DFT results

Task: estimate the HSE06+D3 result for ISSc in Pmmn (remark: it relaxed far from the starting structure).
Answer: unit-cell parameter a 3.852 Å, b-axis lattice constant 5.031 Å and c lattice constant 8.608 Å

Q: What does vdW-DF-cx give for γ-trigermanium tetranitride in Fd-3m?
A: The volume per atom is 10.0 Å3/atom.

Task: estimate the B3LYP result for scheelite-type sodium metaperiodate.
Answer: optical dielectric constant 2.73

Task: estimate the RPBE result for A15 Nb3Ge in Pm-3n.
Answer: formation energy from the elements -0.28 eV per atom

Q: What does revPBE give for 2H-molybdenum(IV) selenide in P6<sub>3</sub>/mmc (remark: it relaxed far from the starting structure)?
A: The unit-cell parameter a is 3.342 Å and the c lattice constant is 19.193 Å.
Experimentally, it has a = 3.289, c = 12.96 Å (2H hexagonal, single crystal, single-crystal XRD).

Task: estimate the HSE06 result for Ca<sub>4</sub>PrO(BO<sub>3</sub>)<sub>3</sub> (PrCOB) in Cm (remark: 4f levels left out).
Answer: calculated energy gap 6.03 eV

Q: What does PBEsol give for B1 magnesium monoxide?
A: The unit-cell parameter a is 4.217 Å.
In experiments on MgO (Fm-3m), a = 4.2 Å (rock salt, powder XRD).

Task: estimate the B3LYP result for B<sub>6</sub>P (boron subphosphide) in R-3m (single point on the r2SCAN geometry).
Answer: calculated energy gap 3.73 eV
Experiment gives it a band gap of 3.4 eV (rhombohedral, 298 K, indirect).